Calculated properties

compound & space group & case & theory & remark & result & observed \\
\hline
Au1 Pt1 Sn8 & C222 & - & GGA-PBEsol & - & density of states within about 0.2 eV of the Fermi energy 0.416 states/eV per atom & - \\
Cd1 S1 Se1 Zn1 & P3m1 & - & GGA-PBEsol & - & calculated electronic band gap 1.12 eV & Cd0.5Zn0.5S0.5Se0.5 (wurtzite, P63mc): band gap 2.43 eV (film, 300 K, optical transmission) \\
As2 Li5 N1 Zr1 & P4/mmm & - & r²SCAN & doubtful: it includes the strain energy of another functional's geometry & ΔE_f -0.89 eV per atom & - \\
ilmenite magnesium metastannate & - & - & GW (G0W0 from PBEsol) & - & calculated electronic band gap 4.90 eV & MgSnO3 (phase not stated): optical gap 3.38 eV (film, direct allowed, spray-deposited from 1:1 Mg:Sn solution, annealed at 500 C, Tauc plot) \\
InTl3C3 & P-6m2 & - & PW91 & - & density of states within about 0.2 eV of the Fermi energy 0.190 states/eV per atom & - \\
Hf2ZrSnO8 & P-42m & - & GGA-PBE & - & ΔE_f -2.99 eV per atom & - \\
Hf1 Nb2 Si4 Ti1 & Pm & -0.75% biaxial strain in the (100) plane & PET-OMAD-S (machine-learned potential) & - & volume 15.2 Å^3/atom & - \\
Mo1 S3 Se3 W2 & - & 2D sheet, +3% biaxial strain in its plane & GGA-PBE & - & electron effective mass m* 0.36 m_0 & - \\
LuNi₂ Laves phase & - & - & GGA-PBE & - & volume 14.8 Å^3/atom & volume 14.69 Å³/atom (diffraction) \\
Ag2 Ba1 O5 Y1 & P4/mmm & - & GGA-PBE & - & density of states within about 0.2 eV of the Fermi energy 0.378 states/eV per atom & - \\
ordered CdSe₀.₅Te₀.₅ & P3m1 & -1% uniaxial strain along [1-100] & GGA-PBEsol & - & average lateral strain 0.349 % & - \\
As2 Ga7 P4 Sb1 & Cm & - & GGA-PBE & doubtful & electron effective mass m* 0.07 m_0 & - \\